Computed values

Mn2NaAsTe in P4mm; r2SCAN+rVV10; largest atomic magnetic moment 3.98 Bohr magnetons; saturation magnetization 0.00 T; ferromagnetic stabilization energy relative to the lowest competing magnetic order -439 meV per magnetic atom
V2MnO6 in C2/m; PBE; largest atomic magnetic moment 3.78 Bohr magnetons; saturation magnetization 0.00 T; ferromagnetic stabilization energy relative to the lowest competing magnetic order -1 meV per magnetic atom
Nb3CaO6 in P-62m; r2SCAN; mean atomic volume 13 Å3/atom
Ni2La2I in P2/m; r2SCAN; mean atomic volume 26 Å3/atom
Fe4CoNiO8 in R3m; r2SCAN+U; E_form -1.6 eV per atom
FeHfP in Pnma; PBE; density 10.74 g cm⁻³; decomposition energy ΔEd (compound minus competing phases) -114 meV atom⁻¹; E_coh 5.97 eV per atom; N(EF) 0.81 per eV per atom
Sn4RuMo in P4/nbm; r2SCAN; E_form 0.1 eV per atom
Fe5Pb2O9 in C2/m; r2SCAN+U; mean atomic volume 14 Å3/atom
As2O3 in F-43m; r2SCAN+D4; mean atomic volume 12 Å3/atom [observed: As2O3 (P21/c): volume 15.41 Å³/atom (diffraction)]
AgCsH2 in I-42d; HSE06; calculated min. direct gap 3.50 eV; density 5.07 g cm⁻³
KClO3 in P63mc; PBE; density 1.73 g cm⁻³; decomposition energy ΔEd (compound minus competing phases) 101 meV atom⁻¹; E_coh 3.03 eV per atom [observed: KClO3 (P21/m): density 2.326 g/cm³ (312 K)]
SCl4F2 in I-4; r2SCAN+D4; net magnetic moment μ 0.0 μB per atom